Simulation summary

- Cu₃AuIn₈ (Pm3̄m): PBEsol (remark: doubtful: differences from other cells or methods may come from unequal k-meshes, smearings or other settings) average linear thermal expansion coefficient at 300 K 18.57 ppm/K, macroscopic Grüneisen parameter at 300 K 2.047
- Rb2LiIrCl6 (I4/m): r2SCAN (remark: doubtful) bulk modulus 28 GPa
- Rb₃LuCl₆ (R3̄): optPBE-vdW mean atomic volume 34.5 Å3/atom
- LaAu2AgAl2 (P-3m1), on the lattice of SrAu2AgAl2: PBEsol electronic DOS in a window of about ±0.2 eV centered on the Fermi energy 0.523 states/eV per atom, orientationally averaged unscreened plasma frequency 4.963 eV, intraband plasma energy for polarisation parallel to the basal plane 5.628 eV, bare c-axis plasma frequency ω_p,c 3.249 eV, direction-averaged ρλ 13.37 10⁻¹⁶ Ω m², ρλ figure of merit for basal-plane transport 10.72 10⁻¹⁶ Ω m²
- HfPb2GeO8 (Immm): LDA (remark: doubtful: it includes the strain energy of another functional's geometry) formation energy from the elements -1.97 eV per atom
- In₃Ga₂P₄Sb (R3m), ε_biax = -0.8% in the (0001) plane: r2SCAN+D4 mean atomic volume 24.6 Å3/atom
- InAlCl6 (C2), +1% biaxial strain in the (001) plane, other dimensions held: r2SCAN+D3(BJ) lowest zone-center optical phonon frequency (negative if imaginary) 83.58 cm⁻¹
- ZrNi₂In₃ (P6/mmm): r2SCAN+rVV10 formation energy from the elements -0.07 eV per atom
- Ti₄TaAg₃ (P4/mmm): HSE06 calculated bandgap energy 0.00 eV
- HgMg3TeSe3 (R3m): LAK formation energy from the elements -0.98 eV per atom
- NbTi2InB (P4/mmm), on the lattice of HfTi2InB: AM05 electronic DOS in a window of about ±0.2 eV centered on the Fermi energy 0.796 states/eV per atom
- ordered ZnSe₀.₁₂₅Te₀.₈₇₅ (P4̄2m): r2SCAN (remark: without LO-TO splitting) maximum zone-center phonon frequency (no LO-TO splitting) 206 cm⁻¹
- BaLaZn₂Si₂ (P3̄m1), ε_biax = -1% in the (0001) plane: sX-LDA electronic DOS in a window of about ±0.2 eV centered on the Fermi energy 0.558 states/eV per atom
- 1T-tantalum ditelluride (P3̄m1): rVV10 mean atomic volume 28.4 Å3/atom; vs measured: TaTe2 (C2/m): volume 26.32 Å³/atom (diffraction)
- Ta₃NbRh₄In₂ (Amm2), ε_biax = +1.6% in the (010) plane, all other strains zero: PBEsol lowest zone-center optical phonon frequency (negative if imaginary) 69.64 cm⁻¹
- Nd₃SrN (Pm3̄m): HSE06 bulk modulus 51 GPa
- Cs2Pb2I2Cl3Br (Amm2): B3LYP (remark: doubtful: it includes the strain energy of another functional's geometry) enthalpy of mixing ΔH_mix from the Amm2 end members Cs₂Pb₂Cl₅Br and Cs₂Pb₂I₅Br 6.690 meV/atom
- TiSi4C5 (Imm2): GFN1-xTB (tight binding) calculated bandgap energy 0.88 eV
- ZrVMo (Imma): r2SCAN ρ 7.604 g/cm3, mean nearest-neighbour distance 2.775 angstrom, lattice parameter a 5.221 angstrom, lattice constant b 5.358 angstrom, c lattice constant 7.435 angstrom, average nearest-neighbor distance at the 12-coordinate Mo site 2.868 angstrom
- Ta3RuN4 (P-6m2): PBEsol (remark: without LO-TO splitting) maximum zone-center phonon frequency (no LO-TO splitting) 640 cm⁻¹
- Ru3ZnSi2 (P4/mmm): r2SCAN mean atomic volume 12.7 Å3/atom
- Ge3Si (R3m), +2% biaxial strain in the (0001) plane: rMS-RPBEl strain energy 9.871 meV/atom, mean in-plane stress (negative in compression) 3.471 GPa
- Ta₂VSi₆ (C222): PET-OMat-S (machine-learned potential) Hill-averaged shear modulus G_H 128.5 GPa, isotropic Young's modulus in the Voigt–Reuss–Hill (VRH) scheme 311.4 GPa, ν (Hill average) 0.211, longitudinal sound velocity v_l (polycrystalline) 6.798 km/s, shear sound speed (polycrystalline) 4.113 km/s, Θ_D (elastic) 560.0 K
- Ti₂HfSn (Cmcm): PBEsol (remark: without LO-TO splitting) maximum zone-center phonon frequency (no LO-TO splitting) 270 cm⁻¹